Volume: theory against experiment

C10H6Cl2N2O2 (P21/c): calculated: r²SCAN+rVV10 11.25 Å³/atom | lab: 11.74 Å³/atom (173 K, diffraction)
K2GaAs2 (P21/c): calculated: r²SCAN+rVV10 30.82 Å³/atom | lab: 31.43 Å³/atom (diffraction)
TmOI (P4/nmm): calculated: optB86b-vdW 22.75 Å³/atom; r²SCAN+D4 23 Å³/atom; r²SCAN+rVV10 22.6 Å³/atom; vdW-DF-cx 22.4 Å³/atom; GGA-PBE 26.04 Å³/atom | lab: 23.22 Å³/atom (diffraction); 23.08 Å³/atom (diffraction)
K2InP2S7 (C2/m): calculated: r²SCAN+rVV10 25.33 Å³/atom | lab: 25.31 Å³/atom (100 K, diffraction)
C10H6O6 (C2/c): calculated: r²SCAN+rVV10 9.61 Å³/atom; HSE06+D3 10.13 Å³/atom; rVV10 9.874 Å³/atom; PET-OMAD-S+D3(BJ) (machine-learned potential) 9.783 Å³/atom; r²SCAN+D3(BJ) 9.797 Å³/atom | lab: 10.47 Å³/atom (296 K, diffraction)
Ruddlesden–Popper Sr3Ti2O7 (I4/mmm): calculated: optB86b-vdW 12.91 Å³/atom; HSE 12.81 Å³/atom; PBE0 12.8 Å³/atom; LDA 12.34 Å³/atom; GGA-PBE 13.19 Å³/atom | lab: 12.92 Å³/atom (diffraction)
Pt2Mo-type VNi2 (Immm): calculated: LDA 10.65 Å³/atom; HSE 11 Å³/atom; GGA-PBEsol 10.99 Å³/atom; r²SCAN 11.1 Å³/atom; GGA-PBE 11.46 Å³/atom | lab: 11.57 Å³/atom (diffraction)
spinel CuRh2S4: calculated: r²SCAN 16.83 Å³/atom; PBE0 16.79 Å³/atom; r²SCAN+D3 16.57 Å³/atom; GGA-PBEsol 16.41 Å³/atom; GGA-PBE 17.14 Å³/atom | lab: 16.76 Å³/atom (diffraction)